According to r2SCAN, K3RbCr2O8 (space group P-3m1) (remark: doubtful: it includes the strain energy of another functional's geometry) has an E_f of -2.07 eV atom⁻¹. At the PET-OMat-S (machine-learned potential) level, In2PAs (space group P-4m2) (+2.25% biaxial strain in the (001) plane, other dimensions held) (remark: without LO-TO splitting) shows a top zone-centre optical mode of 264 cm-1. According to PBEsol, ordered Na0.5Li0.5TaO3 (space group R3) (-3% uniaxial strain along [1-100]) has a c-axis length of 13.87 Å, a calculated density of 7.274 g/cm3, a mean nearest-neighbor separation of 1.972 Å, a shortest O–X distance (X in the first shell) of 1.913 Å, a longest O–neighbour distance in the first coordination sphere of 2.255 Å and a mean transverse normal strain of 0.660 %. At the PET-MAD-S 1.6 (machine-learned potential) level, YScN2 (space group P4/mmm) shows a polycrystalline shear modulus in the Voigt-Reuss-Hill approximation of 135.7 GPa, a Young's modulus (Voigt–Reuss–Hill average) of 318.1 GPa, an elastic modulus C11 of 337.7 GPa, an elastic modulus C12 of 75.40 GPa, an elastic modulus C13 of 70.24 GPa and an elastic modulus C33 of 347.7 GPa. According to PET-OMat-S (machine-learned potential), Ni3Sn (space group Fm-3m) has an atomic volume of 13.0 A^3/atom. Experimentally, it has a volume of 13.37 Å³/atom (diffraction). At the PBE level, NbRu3O8 (space group Cmmm) (-1% biaxial strain in the (100) plane) shows an atomic volume of 10.8 A^3/atom. According to GFN1-xTB (tight binding), Si8C5Ge3 (space group Pm) (at 10 GPa) has an atomic volume of 13.6 A^3/atom. At the PBE+D3(BJ) level, Sn2SSe3 (space group P-3m1) (remark: doubtful) shows a directionally averaged hole effective mass (harmonic mean) of 1.447 m_e.